Simulation summary

We ran r²SCAN on Cl7 Cs3 Mg2 (space group I4/mmm) and found that its bulk modulus K is 25 GPa.
We ran r²SCAN on Cl1 F6 La1 Ti1 (space group P4/nmm) and found that its atomic volume is 15.7 Å³/atom.
When V₂O₅·3H₂O (space group P1) is calculated with G0W0@r²SCAN, the calculated G₀W₀ gap is 3.30 eV.
When a neutral oxygen vacancy in B2 Hf1 Ni1 O6 (space group R3̄) (O-rich) is calculated with r²SCAN, the defect formation enthalpy ΔHf is 6.63 eV.
We ran r²SCAN on the helium interstitial in Si3 Y5 (space group P6₃/mcm) and found that its He binding energy (one added atom) is -1.45 eV, its excess volume of the cell with one added He atom over the pristine cell is 4.6 Å3 and its change in total magnetization of the cell upon insertion of one He atom is 0.00 μB.
We ran r²SCAN on TmV₃₁C₃₁H (space group C2/m) and found that its rigidity modulus is 204 GPa and its E is 497 GPa.
We ran PBEsol on ordered CsIrPtGe₀.₅Si₀.₅As (space group C2) and found that its net spin moment is 0.00 μB per atom.
When Co6 Mn5 Si1 (space group Immm) is calculated with r²SCAN, the rigidity modulus is 129 GPa and the E is 322 GPa.
We ran HSE06 on ordered spinel Li₂MgMn₃O₈ and found that its calculated Eg (direct) is 4.00 eV.
We ran TASK on Mg1 O4 Ta2 (space group Pnnm) and found that its calculated TASK band gap indirectness (E_dir − Eg) is 0.01 eV.
We ran HSEsol on Ac1 Mg4 N12 Na1 Zn12 (space group R3) and found that its ρ is 6.21 g cm⁻³ and its decomposition energy (negative if stable) is 49 meV atom⁻¹.
We ran HSE06 on O1 Sn1 Sr3 (space group P6₃/mmc) and found that its calculated energy gap is 0.66 eV.
When the hydrogen interstitial in N1 Ta1 (space group Pm) is calculated with r²SCAN, the H binding energy (one added atom) is -1.08 eV, the excess volume of the cell with one added H atom over the pristine cell is 2.0 Å3 and the change in total magnetization of the cell upon insertion of one H atom is 0.00 μB.
We ran r²SCAN+rVV10 on Sn1 Te4 (space group I4₁/a) and found that its ρ is 6.02 g cm⁻³, its decomposition energy (negative if stable) is 92 meV atom⁻¹, its cohesive energy per atom is 2.72 eV/atom and its density of states at the Fermi energy is 0.17 per eV per atom.
We ran r²SCAN on Rh1 Se8 Ti4 (space group P3̄m1) and found that its bulk modulus K is 66 GPa.
We ran r²SCAN+rVV10 on Sc2 Te3 (space group C2/m) (no spin) and found that its calculated energy gap is 0.37 eV.
We ran r²SCAN+rVV10 on O6 Sc2 Te1 (space group P321) and found that its rigidity modulus is 73 GPa and its E is 191 GPa.
We ran r²SCAN+U on As2 Fe1 Ga1 O8 (space group C2/m) and found that its ρ is 4.89 g cm⁻³ and its decomposition energy (negative if stable) is 13 meV atom⁻¹.
When a Co2 Sb1 Sn1(112̄2) slab (space group P6̄m2) is calculated with r²SCAN, the adsorption energy of the undissociated H₂ molecule with the r²SCAN meta-GGA is -0.28 eV.
When Ca3N2 (space group C2/m) is calculated with r²SCAN, the surface energy weighted by Wulff facet area fractions is 0.66 J m-2, the fractional area of the dominant set of symmetry-equivalent faces on the Wulff polyhedron is 44 %, the degree of flatness of the equilibrium particle shape is 1.86, the degree of elongation of the equilibrium particle shape is 1.11, the ECS sphericity is 0.83 and the energy of formation of a 5 nm nanocrystal is -0.795 eV/atom.
We ran r²SCAN on B6 Ba2 S12 Sn1 (space group R3̄) and found that its formation energy is -0.93 eV/atom.
When KFeSi3O8 (space group P-1) (element: Fe) is calculated with PBEsol+U+V (U and V by linear response), the band gap calculated with PBEsol+U+V is 4.45 eV.
We ran r²SCAN on In1 La1 O3 (space group R3c) and found that its atomic volume is 14.3 Å³/atom. Experiment gives In1 La1 O3 (Pnma) a volume of 13.97 Å³/atom (295 K, diffraction).
We ran derived from HSE06, and from the study of doping limits (r²SCAN+rVV10, against HSE06's band edges) on Cl1 P1 S1 Se1 Zn4 (space group Pmmn) and found that its energy span from the hole-doping limit to the electron-doping limit is 0.53 eV.